AgGe<sub>2</sub>O<sub>6</sub>V [#15] by DFT-r2SCAN → largest single-site spin moment (m<sub>max</sub>) 1.850 μ_B
Ta<sub>4</sub>WN<sub>5</sub> (tantalum tungsten nitride) [#187] by PET-OMat-S (machine-learned potential) → mean atomic volume 11 A^3/atom
ordered Mg<sub>0.25</sub>Cd<sub>0.5</sub>Zn<sub>0.25</sub>S [#156], -3.6% [11-20] uniaxial strain by DFT-PBEsol → wavenumber of the lowest-lying optical phonon at the Brillouin zone centre (negative if imaginary) 33.85 cm-1, relative permittivity ε<sub>r</sub> (electronic contribution, averaged over directions) 5.623, directionally averaged long-wavelength refractive index 2.371
O<sub>6</sub>PbSbTa [#216] by HSE03 → calculated minimum direct band gap 4.211 eV
NaLiFe2Sb2 [P4mm] by MACE-MPA-0 (machine-learned potential) → mean atomic volume 20 A^3/atom
AlAsIn<sub>2</sub>Sb<sub>2</sub> [#156], at p = 2 GPa by DFT-PBEsol → cell length a 4.373 Å, lattice constant c 10.69 Å, ρ<sub>calc</sub> 5.395 g/cm3, average nearest-neighbor distance 2.609 Å
BiCaScSe<sub>2</sub>Te<sub>2</sub> [#10] by optB88-vdW (remark: doubtful) → electron effective mass m* 0.50 mₑ
rock-salt AgCl [Fm-3m], -1.5% biaxial strain in the (110) plane by PBE0@PBE → calculated electronic band gap 3.0 eV; vs experimental value: unstrained AgCl (Fm-3m): band gap 3.2 eV (indirect)
TiPt2S2Se4, sheet, +2% uniaxial strain along a shortest lattice vector, other dimensions held by DFT-PBE (remark: doubtful) → IP 5.6 eV
zinc-blende ZnTe, under biaxial strain of -1% in the (111) plane by DFT-PBE → mean atomic volume 29 A^3/atom; vs experimental value: unstrained ZnTe (F-43m): volume 28.22 Å³/atom (diffraction)
half-Heusler PdSbSc, under biaxial strain of +1.5% in the (110) plane by SevenNet-l3i5+D3(BJ) (machine-learned potential) → ΔE vs. the undeformed cell 3.973 meV/atom, average in-plane stress (σ<sub>xx</sub> + σ<sub>yy</sub>)/2 (tensile > 0) 1.990 GPa
wurtzite InAs [P63mc], -3% biaxial strain in the (0001) plane by DFT-PBE → mean atomic volume 28 A^3/atom; vs experimental value: unstrained InAs (F-43m): volume 27.79 Å³/atom (diffraction)
Mg-Li-Bi compound MgLiBi [#129] by PBE+D4 → mean atomic volume 23 A^3/atom
orthorhombic iridium monosilicide by DFT-PBE → mean atomic volume 14 A^3/atom; vs experimental value: volume 13.99 Å³/atom (diffraction)
germanium dioxide [#15], under biaxial strain of +0.5% in the (001) plane by PET-OMAD-S (machine-learned potential) → mean atomic volume 16 A^3/atom; vs experimental value: unstrained GeO2 (P42/mnm): volume 9.22 Å³/atom (diffraction)
ordered Hg<sub>0.4</sub>Zn<sub>0.6</sub>Se<sub>0.2</sub>Te<sub>0.8</sub> [#44], ε<sub>biax</sub> = +3% in the (001) plane, all other strains zero by DFT-PBE (remark: doubtful) → ΔE vs. the undeformed cell 15.40 meV/atom
ordered Ge<sub>0.6</sub>Si<sub>0.4</sub> [#160], under biaxial strain of -0.8% in the (0001) plane by DFT-PBE → mean atomic volume 22 A^3/atom
CdCu<sub>3</sub>O<sub>4</sub> (cadmium copper oxide) [#8] by PET-OMat-S (machine-learned potential) → mean atomic volume 13 A^3/atom
tungsten disulfide, 2D sheet, biaxial in-plane strain ε = +2.4% by DFT-PBEsol → ΔE vs. the undeformed cell 17.28 meV/atom, average in-plane stress σ<sub>2D</sub> (+ tensile, − compressive) 4.081 N/m
La3Ag3Si2Ge [P-6] by DFT-r2SCAN → cell length a 7.385 Å, lattice constant c 4.396 Å, ρ<sub>calc</sub> 6.951 g/cm3, average nearest-neighbor distance 2.910 Å, distance from silicon to the closest atom in its first coordination shell 2.822 Å, distance from silicon to the furthest atom in its first coordination sphere 3.125 Å
rock-salt HfN [Fm-3m] by RPBE (remark: without LO-TO splitting) → ω<sub>max</sub>(Γ) 459 cm-1
CoB [Pnma] by DFT-PBE (remark: doubtful: it includes the strain energy of another functional's geometry) → enthalpy of formation -0.3 eV per atom
white tin (tin), under uniaxial strain of -2.4% in the [110] direction, other dimensions fixed by DFT-PBE → wavenumber of the lowest-lying optical phonon at the Brillouin zone centre (negative if imaginary) 44.85 cm-1
InBTeF4 [F-43m] by DFT-PBEsol → mean atomic volume 15 A^3/atom
AsBiSe<sub>2</sub>Te, 2D sheet, constrained to the BiSbSe<sub>2</sub>Te lattice by DFT-PBE (remark: doubtful) → electron affinity χ 5.1 eV
ordered CdSnAs<sub>0.5</sub>P<sub>1.5</sub> [#1] by PET-OMAD-S (machine-learned potential) → mean atomic volume 26 A^3/atom
SnPbGe<sub>2</sub> (tin lead germanide) [#160] by RPBE → mean atomic volume 33 A^3/atom
YAlO3 [R-3c] by SevenNet-l3i5 (machine-learned potential) → mean atomic volume 10 A^3/atom; vs experimental value: YAlO3 (P63/mmc): volume 12.34 Å³/atom (diffraction)
TaMoS<sub>4</sub> (tantalum molybdenum sulfide) [#187] by DFT (LDA) (remark: doubtful: it includes the strain energy of another functional's geometry) → enthalpy of formation -1.2 eV per atom
SnZnS<sub>2</sub> (tin zinc sulfide) [#6], +2% [100] uniaxial strain by rVV10 → cell length a 4.528 Å, cell length b 3.921 Å, lattice constant c 6.116 Å, ρ<sub>calc</sub> 3.918 g/cm3, average nearest-neighbor distance 2.393 Å, distance from tin to the closest atom in its first coordination shell 2.673 Å
zirconium diselenide [#137] by DFT (LDA) → enthalpy of formation -1.1 eV per atom
Al2AsP [P-4m2] by PBE+D3(BJ) → enthalpy of formation -0.5 eV per atom